First-principles data

Ca2TiSnO6 (P4mm) by SCAN (remark: doubtful: it includes the strain energy of another functional's geometry) => formation enthalpy -2.9 eV/atom
Mn2Fe3Ni7 (Fmmm), +1% biaxial strain in the (001) plane, other dimensions held by PBEsol => average nearest-neighbor distance 2.475 Å, smallest first-neighbour distance of manganese 2.499 Å, longest Mn bond length in the first coordination shell 2.557 Å
HfZrTiSe6 (P3m1, no. 156) by PET-MAD-S 1.6 (machine-learned potential) (remark: doubtful: it includes the strain energy of another functional's geometry) => formation enthalpy -1.4 eV/atom
barium metatitanate (BaTiO3) (P6_3/mmc, no. 194) by HSE03 => computed min. direct gap 2.846 eV; vs observed: BaTiO3 (tetragonal, P4mm): smallest direct gap 3.05 eV (single crystal, 298 K, from k^2 extrapolation, optical absorption edge)
gallium monoarsenide (GaAs) (P6_3mc, no. 186), on the lattice of InAs by PBEsol => K0 23 GPa; vs observed: unstrained GaAs (cubic, F-43m): bulk modulus 75 GPa
CuCl (P4/nmm) by PBEsol => density 4.291 g/cc, average nearest-neighbor distance 2.369 Å, unit cell dimension a 3.699 Å, cell parameter along the c axis 5.599 Å, shortest interatomic distance involving Cu 2.369 Å; vs observed: CuCl (nantokite, F-43m): density 4.138 g/cm³ (calculated from X-ray cell)
ordered Sn0.5Ge0.5S0.5Se1.5 (Pm, no. 6) by PBE+D3(BJ) => unit cell dimension a 6.358 Å, b-axis lattice constant 3.684 Å, cell parameter along the c axis 11.80 Å, density 5.530 g/cc, average nearest-neighbor distance 2.584 Å, β angle of the conventional unit cell 90.07 °
ordered BeSe0.75S0.25 (P-43m, no. 215) by PBE (remark: without LO-TO splitting) => top zone-centre optical mode 613 cm-1
Au3Zn3Ga2 (Amm2, no. 38) by PBEsol => V/N 16 Å^3/atom
lanthanum monoselenide (LaSe) (Fm-3m, no. 225), on the lattice of LaTe by PET-MAD-S 1.6 (machine-learned potential) => K0 34 GPa; vs observed: unstrained LaSe (Fm-3m): bulk modulus 74 GPa (powder, synchrotron X-ray diffraction in a diamond anvil cell)
CoCu (Cmme, no. 67) by PBEsol => DOS within ~0.2 eV of EF 0.850 states/eV per atom, mean carrier speed at the Fermi energy 3.576 10⁵ m/s, spin polarization ratio near the Fermi energy -63.12 %, largest on-site spin moment 1.766 Bohr magnetons
InAl2N3 (Cc), -2.25% biaxial strain in the (001) plane by SevenNet-l3i5 (machine-learned potential) => V/N 12 Å^3/atom
ordered PbS0.5Se0.5, freestanding sheet by PBE (remark: doubtful) => computed min. direct gap 1.389 eV
ordered Sn0.25Ge0.25Si0.5O2 (Cmmm, no. 65), +1.6% biaxial strain in the (001) plane by RPBE+D3 => computed min. direct gap 2.044 eV
Te2MoO9 (P-3m1) by MACE-MPA-0 (machine-learned potential) (remark: without LO-TO splitting) => top zone-centre optical mode 890 cm-1
ordered In0.2Ga0.4Al0.4Sb (R3m, no. 160), +1% biaxial strain in the (0001) plane by PET-MAD-S 1.6 (machine-learned potential) => energy relative to the unstrained structure 1.876 meV/atom, average in-plane normal stress (+ tensile, − compressive) 0.993 GPa